DFT results

TaNbO5 (P2/m), -1.5% biaxial strain in the (100) plane by DFT (PBEsol) → energy relative to the unstrained structure 2.560 meV atom⁻¹, mean in-plane stress σ∥ (positive = tensile) -1.241 GPa
tetragonal ordered Sc0.6Al0.4N (I4/mmm) by DFT (PBE) → calculated lowest direct band-gap energy E_dir 0.358 eV
monoclinic ZrTiN2O (Cc), -1% biaxial strain in the (001) plane by DFT-LDA → mh* (harmonic average over directions) 1.509 m0
hexagonal SbB5N6 (P-6m2), on the lattice of AlB5N6 by rVV10 → mean nearest-neighbor separation 1.532 angstrom, mean distance d_avg of the 3 nearest atoms from the Sb site 1.531 angstrom
rhombohedral Ba2BiTaO6 (R-3), -2% biaxial strain in the (0001) plane by PBE0@PBE → calculated band gap 4.42 eV; vs lab value: Ba2BiTaO6 (R-3): band gap = 3.2 eV (film, 40 nm, optical absorption)
W2MoS6, atomically thin sheet, -0.5% biaxial strain in its plane by GFN1-xTB (tight binding) → calculated lowest direct band-gap energy E_dir 1.943 eV
monoclinic CsNiSnO4 (P21) by PBE+U → ΔEf -1.50 eV atom⁻¹
tetragonal zinc tantalate (P42/mnm) by DFT (PBE) → calculated band gap 2.94 eV; vs lab value: ZnTa2O6 (Pbcn): band gap = 4.36 eV
cubic nickel (Im-3m) by r2SCAN meta-GGA → DOS near EF (about ±0.2 eV) 1.103 states/eV per atom, Fermi-surface average of vF 3.884 10⁵ m/s, spin polarization near the Fermi level -71.77 %, largest atomic spin magnetic moment 0.626 Bohr magnetons; vs lab value: Ni (Fm-3m): ordered moment = 0.62 μB (for Ni, neutron scattering)
cubic Cs3MoF6 (Fm-3m), at 15 GPa by DFT (PBEsol) → average volume per atom 17.5 Å³ per atom
trigonal SnGeSi4 (P3m1), +1.5% uniaxial strain along [1-100] by GFN1-xTB (tight binding) (remark: without LO-TO splitting) → highest Γ-point phonon frequency 420 cm^-1
TiN (Fm-3m), on the lattice of ZrN by DFT (PBEsol) → bulk modulus K 88 GPa; vs lab value: unstrained TiN (cubic, Fm-3m): bulk modulus = 325 GPa
Nb4CN2 (I4/mmm) by r2SCAN meta-GGA → DOS near EF (about ±0.2 eV) 0.437 states/eV per atom
trigonal Ga2AlAs3 (P3m1) by DFT (PBEsol) → density 4.751 g/cm^3, mean nearest-neighbor separation 2.453 angstrom, unit cell dimension a 4.010 angstrom, lattice parameter c 9.818 angstrom, mean distance d_avg of the 4 nearest atoms from the As site 2.455 angstrom
tetragonal TaAl (P4/mmm) by DFT (PBEsol) → orientationally averaged unscreened plasma frequency 5.336 eV, Drude plasma frequency for light polarized in the basal plane 4.692 eV, Drude plasma energy ħω_p along the c axis 6.434 eV, orientation-averaged ρλ product 13.14 10⁻¹⁶ Ω m², ρλ figure of merit for basal-plane transport 16.17 10⁻¹⁶ Ω m², ρ0 × λ (∥ c) 9.563 10⁻¹⁶ Ω m²
cubic Li2AuIn (F-43m), at 5 GPa by PET-OMAD-S (machine-learned potential) → average volume per atom 15.5 Å³ per atom; vs lab value: Li2AuIn (F-43m) at ambient pressure: volume = 16.90 Å³/atom (diffraction)
Sb2SeTe2, atomically thin sheet, +0.5% biaxial strain in its plane by HSE06@PBE → ionization energy 5.30 eV
Ag2CoAl (P3m1), at 2.5 GPa by DFT (PBEsol) → average volume per atom 14.3 Å³ per atom
monoclinic iron phosphorus trisulfide (C2/m), +0.75% biaxial strain in the (001) plane by DFT-LDA → magnetic moment 0.80 μB per atom
rhombohedral ordered Ge0.9Si0.1 (R3m), -1.2% biaxial strain in the (0001) plane by PET-OMAD-S (machine-learned potential) → average volume per atom 22.1 Å³ per atom
orthorhombic lithium indium sulfide (Pmmm) by PBE+D3(BJ) (remark: doubtful: the gap is so narrow that the bands may be inverted) → electron effective mass 0.55 m0
orthorhombic Mn2SeSO8 (Amm2), spins alternating (100) planes by DFT (PBE) → largest atomic spin magnetic moment 4.470 Bohr magnetons, energy difference ΔE with respect to the ferromagnetically initialised state -33.95 meV per Mn atom
rhombohedral ordered Si0.5Ge0.4Sn0.1 (R3m), at 1 GPa by r2SCAN meta-GGA → calculated band gap 0.00 eV
cubic RuCo2Al (Fm-3m) by DFT (PBE) → average volume per atom 12.6 Å³ per atom
trigonal sulphur (P3121), +2.25% biaxial strain in the (0001) plane by revPBE+D3 → calculated band gap 1.93 eV; vs lab value: unstrained S (Fddd): band gap = 2.6 eV (300 K)
monoclinic TaNb3W4Mo4 (Cm) by SevenNet-0 (machine-learned potential) (remark: without LO-TO splitting) → highest Γ-point phonon frequency 201 cm^-1
orthorhombic GaBAsSb (Pmm2), +3% uniaxial strain along [100] by DFT (PBE) → energy relative to the unstrained structure 6.538 meV atom⁻¹, σ (uniaxial, tension positive) 3.265 GPa
hexagonal ScV2N2Br (P-6m2) by r²SCAN+rVV10 → average volume per atom 13.0 Å³ per atom
orthorhombic Ga3AlSb2As2 (Pmm2) by r2SCAN meta-GGA → calculated band gap 0.57 eV
hexagonal Ta5C3 (P63/mcm) by DFT (PBE) → DOS near EF (about ±0.4 eV) 0.512 states/eV per atom
tetragonal HfSn3O8 (P-42m) by SevenNet-l3i5 (machine-learned potential) → ΔEf -1.98 eV atom⁻¹
rhombohedral LiCd5O3F5 (R3m), +1% biaxial strain in the (0001) plane by SevenNet-l3i5+D3(BJ) (machine-learned potential) → average volume per atom 15.5 Å³ per atom